Computed values

formula & symmetry & theory & result & experiment \\
\hline
matlockite-type BaBrF & P4/nmm & DFT-HSE06 & computed smallest direct band-gap energy E$_g$,dir 6.09 eV & band gap 8.3 eV (excitation spectrum threshold) \\
Bi$_2$LuO$_4$Cl & P4/mmm & DFT-HSE06 & computed smallest direct band-gap energy E$_g$,dir 2.77 eV & - \\
HgIBr & Cmc2$_1$ & HSE06+D3 & computed smallest direct band-gap energy E$_g$,dir 3.05 eV; density 6.49 g cm⁻³; signed distance to the hull of all other phases (positive above) 12 meV/atom & HgIBr (alloy, Cmc21): band gap 2.7 eV (approximate absorption edge from UV-vis diffuse reflectance) \\
copper niobium sulfide (CuNbS$_2$) & Pnma & DFT-HSE06 & computed smallest direct band-gap energy E$_g$,dir 1.27 eV & - \\
Y$_2$O$_2$IBr & R3m & DFT-HSE06 & computed smallest direct band-gap energy E$_g$,dir 3.44 eV & - \\
KBF4 & I41/amd & DFT-HSE06 & computed smallest direct band-gap energy E$_g$,dir 10.32 eV & - \\
sodium mercury scandium oxide (NaHg$_2$ScO$_4$) & C2/m & DFT-HSE06 & computed smallest direct band-gap energy E$_g$,dir 3.85 eV & - \\
ordered K$_{0.5}$Na$_{0.5}$H & Fd$\bar{3}$m & r2SCAN+rVV10 & computed smallest direct band-gap energy E$_g$,dir 4.03 eV & - \\
Ca3TeO6 & P21/c & DFT-r2SCAN & computed smallest direct band-gap energy E$_g$,dir 4.62 eV & - \\
Ca$_2$H$_4$F$_{13}$As & P4$_3$22 & DFT-r2SCAN & computed smallest direct band-gap energy E$_g$,dir 6.45 eV & - \\
Zn$_2$NCl & I$\bar{4}$2d & DFT-HSE06 & computed smallest direct band-gap energy E$_g$,dir 3.19 eV & Zn2NCl (Pna21): band gap 3.21 eV \\
Tl$_3$AsO$_4$ & Imm2 & DFT-HSE06 & computed smallest direct band-gap energy E$_g$,dir 3.52 eV; density 7.52 g cm⁻³; signed distance to the hull of all other phases (positive above) 47 meV/atom & - \\